LiI (space group Fm-3m) | PBE (remark: without LO-TO splitting) | ω_max(Γ) 122 1/cm; vs observed: LiI (Fm-3m): highest zone-centre phonon = 144 cm⁻¹ (film, far-infrared transmission)
orthorhombic Ni3 Sn9 Tb2 (space group Cmcm, orthorhombic) | PBE | atomic volume 23 Å³ per atom
rhombohedral Ca1 Hf1 O6 Sc2 (space group R3, rhombohedral) | PBEsol | me* 2.27 m₀
CuPt-ordered InGaSb2 (space group R3m), +1% uniaxial strain along [11-20] | PET-OMat-S (machine-learned potential) | atomic volume 33 Å³ per atom
trigonal Mg1 O2 Zn1 (space group P3m1, trigonal), P3m1-ordered, unlike-pair fraction 50% | HSE06@PBE | calculated E_gap 3.5 eV; vs observed: Mg1 O2 Zn1 (alloy, P63mc): band gap = 4.5 eV (film)
hexagonal Al1 Be1 (space group P-6m2, hexagonal), at p = 12 GPa | PBEsol | density of states within about 0.2 eV of the Fermi energy 0.380 states/eV per atom | average Fermi velocity 11.46 10⁵ m/s
Cu3Au-type PdAu3, +3% uniaxial deformation along [001], cell otherwise fixed | PET-OMat-S (machine-learned potential) | lowest optical-branch frequency at the BZ center (negative for an imaginary mode) 76.15 1/cm
cubic tungstic oxide (space group Pm-3m, cubic), under biaxial strain of +0.5% in the (001) plane | PBE0@PBE | calculated Eg^dir 3.777 eV; vs observed: unstrained WO3 (P21/c): smallest direct gap = 3.5 eV (direct optical gap, photoelectrochemical)
HfTiO4 (space group P2/c), +1.6% biaxial strain in the (001) plane | PET-OMat-S (machine-learned potential) | atomic volume 12 Å³ per atom
B2 iron monoaluminide | r2SCAN | density of states within about 0.2 eV of the Fermi energy 1.419 states/eV per atom | average Fermi velocity 2.942 10⁵ m/s | near-EF spin polarization -71.05 % | highest spin magnetic moment among all atomic sites 2.017 μB; vs observed: ordered moment = 0 μB (for Fe)
trigonal C6 Si5 Sn1 (space group P3m1, trigonal), -4.5% [0001] uniaxial strain | GFN1-xTB (tight binding) | calculated E_gap 2.0 eV
anti-NiAs-type niobium mononitride | PBE (remark: without LO-TO splitting) | ω_max(Γ) 636 1/cm
gallium(II) telluride, freestanding sheet | PBEsol | electron affinity (EA) 3.9 eV
tetragonal bismuth oxyselenide (space group I4/mmm, tetragonal), under biaxial strain of +1.2% in the (110) plane | HSE06@PBE | calculated E_gap 1.2 eV
Na2CaH2Cl2 (space group P4/mmm) | r²SCAN+rVV10 | directionally averaged hole effective mass (harmonic mean) 1.159 m₀
tetragonal Co2 Fe1 Ni4 Pt1 (space group P4mm, tetragonal) | MACE-MPA-0 (machine-learned potential) | bulk modulus 205 GPa
orthorhombic Cl2 Cr2 O1 Te1 (space group Pmm2, orthorhombic) | rev-vdW-DF2 | formation energy -0.8 eV/atom
AgCuAl2 (space group P2/m), +2.4% biaxial strain in the (001) plane | PBE | atomic volume 16 Å³ per atom
WMoS3Se (space group P3m1), -1.2% uniaxial strain along [0001] | PBE | calculated E_gap 0.6 eV
orthorhombic As1 B4 P2 Sb1 (space group Pmm2, orthorhombic), +2% uniaxial deformation along [001], cell otherwise fixed | GFN1-xTB (tight binding) (remark: without LO-TO splitting) | ω_max(Γ) 722 1/cm
tetragonal Ge3 Si1 (space group P-4m2, tetragonal) | LDA | atomic volume 21 Å³ per atom
Ag3Cu3Sn2 (space group Pmm2), +1.5% shear strain between [010] and [100] | PBE | mean NN distance 2.790 angstrom | smallest first-neighbour distance of copper 2.716 angstrom | maximum distance from Cu to its first-shell neighbors 3.222 angstrom
tetragonal Au2 O2 Se1 (space group I4/mmm, tetragonal) | PBEsol | atomic volume 14 Å³ per atom
wurtzite zinc(II) sulfide (space group P6_3mc, hexagonal), under biaxial strain of -1% in the (0001) plane | Stillinger-Weber (force field) (remark: without LO-TO splitting) | ω_max(Γ) 479 1/cm; vs observed: unstrained ZnS (F-43m): highest zone-centre phonon = 276.9 cm⁻¹ (inelastic neutron scattering at room temperature)